DFT results

orthorhombic MgAlB₁₄, temp. 300 K; DFT-r2SCAN (remark: metallic, and in good metals electrons carry most of the heat; the lattice part leaves out scattering by electrons, so may be too high); lattice thermal conductivity κ_L: 12 W m⁻¹ K⁻¹; lattice thermal conductivity without isotope scattering: 13 W m⁻¹ K⁻¹; lattice thermal conductivity at a grain size of 100 nm: 7.8 W m⁻¹ K⁻¹; phonon thermal diffusivity D_ph: 4.3 mm²/s; heat capacity at constant volume (C_v): 2.74 MJ/(m³ K); heat-capacity-weighted anharmonic phonon linewidth as a percentage of frequency: 0.75
Gd₂Hf₂O₇ (space group C2/m), temp. 600 K; DFT-r2SCAN; lattice thermal conductivity κ_L: 2.9 W m⁻¹ K⁻¹; lattice thermal conductivity without isotope scattering: 2.9 W m⁻¹ K⁻¹; lattice thermal conductivity at a grain size of 100 nm: 2.3 W m⁻¹ K⁻¹; phonon thermal diffusivity D_ph: 1.2 mm²/s; heat capacity at constant volume (C_v): 2.33 MJ/(m³ K); heat-capacity-weighted anharmonic phonon linewidth as a percentage of frequency: 5.5
ordered Cd₀.₅Zn₀.₅Te (space group Cm), temp. 300 K; r²SCAN+rVV10; lattice thermal conductivity κ_L: 4.8 W m⁻¹ K⁻¹; lattice thermal conductivity without isotope scattering: 4.9 W m⁻¹ K⁻¹; lattice thermal conductivity at a grain size of 100 nm: 2.4 W m⁻¹ K⁻¹; phonon thermal diffusivity D_ph: 3.7 mm²/s; heat capacity at constant volume (C_v): 1.29 MJ/(m³ K); heat-capacity-weighted anharmonic phonon linewidth as a percentage of frequency: 1.6; vs expt.: Cd0.5Zn0.5Te (alloy, F-43m): thermal conductivity = 2.473 W/(m K) (295 K, photopyroelectric diffusivity and effusivity)
Ba₂MoO₅ (space group Pna2₁), temp. 600 K; DFT-r2SCAN; a-axis phonon thermal conductivity κ_ph: 0.87 W m⁻¹ K⁻¹; b-axis lattice thermal conductivity: 0.88 W m⁻¹ K⁻¹; c-axis lattice thermal conductivity: 1.2 W m⁻¹ K⁻¹
rock-salt BaS (space group Fm-3m), at 600 K; r²SCAN+rVV10; lattice thermal conductivity κ_L: 3.7 W m⁻¹ K⁻¹; lattice thermal conductivity without isotope scattering: 3.7 W m⁻¹ K⁻¹; lattice thermal conductivity at a grain size of 100 nm: 2.1 W m⁻¹ K⁻¹; phonon thermal diffusivity D_ph: 3.0 mm²/s; heat capacity at constant volume (C_v): 1.26 MJ/(m³ K); heat-capacity-weighted anharmonic phonon linewidth as a percentage of frequency: 5.9
Y₂BiIrO₈ (space group Cmmm), temp. 300 K; DFT-r2SCAN; a-axis phonon thermal conductivity κ_ph: 13 W m⁻¹ K⁻¹; b-axis lattice thermal conductivity: 9.4 W m⁻¹ K⁻¹; c-axis lattice thermal conductivity: 19 W m⁻¹ K⁻¹
Sr₃PbF₈ (space group I4/mmm), temp. 300 K; DFT-r2SCAN; a-axis phonon thermal conductivity κ_ph: 3.3 W m⁻¹ K⁻¹; b-axis lattice thermal conductivity: 3.3 W m⁻¹ K⁻¹; c-axis lattice thermal conductivity: 3.1 W m⁻¹ K⁻¹
NiSO₄ (space group Pmn2₁), temp. 600 K; r²SCAN+U; a-axis phonon thermal conductivity κ_ph: 3.2 W m⁻¹ K⁻¹; b-axis lattice thermal conductivity: 3.1 W m⁻¹ K⁻¹; c-axis lattice thermal conductivity: 3.4 W m⁻¹ K⁻¹
ThAgPO (space group P4/nmm), at 300 K; DFT-r2SCAN (remark: These force constants put the top of the spectrum at 499 cm⁻¹, where frozen waves give 563, so the fit is doubtful); lattice thermal conductivity κ_L: 5.8 W m⁻¹ K⁻¹; lattice thermal conductivity without isotope scattering: 5.9 W m⁻¹ K⁻¹; lattice thermal conductivity at a grain size of 100 nm: 4.5 W m⁻¹ K⁻¹; phonon thermal diffusivity D_ph: 2.7 mm²/s; heat capacity at constant volume (C_v): 2.14 MJ/(m³ K); heat-capacity-weighted anharmonic phonon linewidth as a percentage of frequency: 2.2
ThTi2O6 (space group C2/m), at 300 K; DFT-r2SCAN; a-axis phonon thermal conductivity κ_ph: 3.4 W m⁻¹ K⁻¹; b-axis lattice thermal conductivity: 4.8 W m⁻¹ K⁻¹; c-axis lattice thermal conductivity: 3.2 W m⁻¹ K⁻¹
CdSiP₂ (space group I4̄2d), temp. 300 K; DFT-r2SCAN; lattice thermal conductivity κ_L: 13 W m⁻¹ K⁻¹; lattice thermal conductivity without isotope scattering: 13 W m⁻¹ K⁻¹; lattice thermal conductivity at a grain size of 100 nm: 3.8 W m⁻¹ K⁻¹; phonon thermal diffusivity D_ph: 7.7 mm²/s; heat capacity at constant volume (C_v): 1.66 MJ/(m³ K); heat-capacity-weighted anharmonic phonon linewidth as a percentage of frequency: 0.82; vs expt.: thermal conductivity = 13.6 W/(m K) (chalcopyrite, single crystal)
Ba₂Mg₂CuP₃ (space group P6₃/mmc), temp. 300 K; DFT-r2SCAN; lattice thermal conductivity κ_L: 2.8 W m⁻¹ K⁻¹; lattice thermal conductivity without isotope scattering: 2.9 W m⁻¹ K⁻¹; lattice thermal conductivity at a grain size of 100 nm: 2.1 W m⁻¹ K⁻¹; phonon thermal diffusivity D_ph: 1.8 mm²/s; heat capacity at constant volume (C_v): 1.57 MJ/(m³ K); heat-capacity-weighted anharmonic phonon linewidth as a percentage of frequency: 2.2
Ga₅P₃Te₃ (space group Pmm2), temp. 600 K; r²SCAN+rVV10; a-axis phonon thermal conductivity κ_ph: 5.4 W m⁻¹ K⁻¹; b-axis lattice thermal conductivity: 2.4 W m⁻¹ K⁻¹; c-axis lattice thermal conductivity: 2.5 W m⁻¹ K⁻¹
1T-SnSeS, temp. 600 K; r²SCAN+rVV10; a-axis phonon thermal conductivity κ_ph: 5.6 W m⁻¹ K⁻¹; b-axis lattice thermal conductivity: 5.6 W m⁻¹ K⁻¹; c-axis lattice thermal conductivity: 0.91 W m⁻¹ K⁻¹
SrMnSeO₆ (space group P312), temp. 600 K; r²SCAN+U; a-axis phonon thermal conductivity κ_ph: 6.8 W m⁻¹ K⁻¹; b-axis lattice thermal conductivity: 6.8 W m⁻¹ K⁻¹; c-axis lattice thermal conductivity: 3.1 W m⁻¹ K⁻¹
Rb₂MgFeH₆ (space group P3̄m1), temp. 300 K; DFT-r2SCAN; a-axis phonon thermal conductivity κ_ph: 2.6 W m⁻¹ K⁻¹; b-axis lattice thermal conductivity: 2.6 W m⁻¹ K⁻¹; c-axis lattice thermal conductivity: 18 W m⁻¹ K⁻¹
BaGa₂GeSe₆ (space group P1), temp. 300 K; r²SCAN+rVV10; a-axis phonon thermal conductivity κ_ph: 0.78 W m⁻¹ K⁻¹; b-axis lattice thermal conductivity: 0.81 W m⁻¹ K⁻¹; c-axis lattice thermal conductivity: 0.75 W m⁻¹ K⁻¹; vs expt.: BaGa2GeSe6 (R3): thermal conductivity = 0.63 W/(m K) (in the basal plane, 298 K), thermal conductivity = 0.76 W/(m K) (along c, 298 K)
ScNbO₄ (space group Pnc2), temp. 300 K; DFT-r2SCAN; lattice thermal conductivity κ_L: 7.6 W m⁻¹ K⁻¹; lattice thermal conductivity without isotope scattering: 7.6 W m⁻¹ K⁻¹; lattice thermal conductivity at a grain size of 100 nm: 5.3 W m⁻¹ K⁻¹; phonon thermal diffusivity D_ph: 2.9 mm²/s; heat capacity at constant volume (C_v): 2.66 MJ/(m³ K); heat-capacity-weighted anharmonic phonon linewidth as a percentage of frequency: 1.8
Cr₂VSe₄ (space group C2/m), temp. 600 K; DFT-r2SCAN; a-axis phonon thermal conductivity κ_ph: 3.4 W m⁻¹ K⁻¹; b-axis lattice thermal conductivity: 5.1 W m⁻¹ K⁻¹; c-axis lattice thermal conductivity: 4.0 W m⁻¹ K⁻¹
BaVAs2O8 (space group P21/c), at 600 K; r²SCAN+U; lattice thermal conductivity κ_L: 0.88 W m⁻¹ K⁻¹; lattice thermal conductivity without isotope scattering: 0.88 W m⁻¹ K⁻¹; lattice thermal conductivity at a grain size of 100 nm: 0.85 W m⁻¹ K⁻¹; phonon thermal diffusivity D_ph: 0.34 mm²/s; heat capacity at constant volume (C_v): 2.63 MJ/(m³ K); heat-capacity-weighted anharmonic phonon linewidth as a percentage of frequency: 7.0
CaAg₂V₄O₁₂ (space group P4/nbm), temp. 600 K; DFT-r2SCAN; a-axis phonon thermal conductivity κ_ph: 1.2 W m⁻¹ K⁻¹; b-axis lattice thermal conductivity: 1.2 W m⁻¹ K⁻¹; c-axis lattice thermal conductivity: 1.1 W m⁻¹ K⁻¹
CaMnP2O7 (space group P-1), at 300 K; r²SCAN+U; a-axis phonon thermal conductivity κ_ph: 1.9 W m⁻¹ K⁻¹; b-axis lattice thermal conductivity: 2.5 W m⁻¹ K⁻¹; c-axis lattice thermal conductivity: 2.4 W m⁻¹ K⁻¹
RbLiLa₂Se₄ (space group Cmcm), temp. 600 K; r²SCAN+rVV10; a-axis phonon thermal conductivity κ_ph: 1.2 W m⁻¹ K⁻¹; b-axis lattice thermal conductivity: 0.70 W m⁻¹ K⁻¹; c-axis lattice thermal conductivity: 0.78 W m⁻¹ K⁻¹
ZnSiTeO₆ (space group P3̄1c), temp. 300 K; DFT-r2SCAN; a-axis phonon thermal conductivity κ_ph: 9.3 W m⁻¹ K⁻¹; b-axis lattice thermal conductivity: 9.3 W m⁻¹ K⁻¹; c-axis lattice thermal conductivity: 5.4 W m⁻¹ K⁻¹